DFT results

Ca3La3Pt4 (Amm2) by r2SCAN+rVV10 → D_calc 8.49 g/cm3, E_compound − E_competing phases 34 meV atom⁻¹, cohesive energy 5.34 eV/atom, total density of states (TDOS) at EF 0.73 per eV per atom
trirutile magnesium tantalate by PBE0 → computed smallest direct gap 5.26 eV, D_calc 7.82 g/cm3; vs observed: optical gap = 4.28 eV (at an unstated temperature, from the absorption edge in transmission, on a single crystal)
C6H12O (Pc), Mg on C's site by the study of a defect (r2SCAN+rVV10, against HSE06's band edges) → energy of formation of the defect with the Fermi energy at the gap centre, in the growth limit that favours it 3.50 eV
tin niobate (C2/c) by r2SCAN+rVV10 → cell volume per atom 13 Å³ per atom; vs observed: volume = 12.87 Å³/atom (diffraction)
Pt2Au3 (R-3m) by DFT (r2SCAN) → ΔEf 0.0 eV/atom
Ag2MgGeO4 (Pc) by DFT (r2SCAN) → B0 97 GPa
BaCu2S2 (Pnma) by HSE06 with spin-orbit coupling where it matters, at 300 K → valence-band DOS effective mass md* from HSE06 0.84 m₀
inverse spinel nickel ferrite(110) surface (Imma) by DFT (r2SCAN) (remark: on (110), C next to Fe, H to Fe and O) → DFT-r2SCAN reaction barrier for CH4 dissociation from the adsorbed molecular precursor 0.83 eV, r2SCAN CH4(g) dissociative chemisorption barrier 0.725 eV, r2SCAN transition-state energy for CH4 dissociation 0.72 eV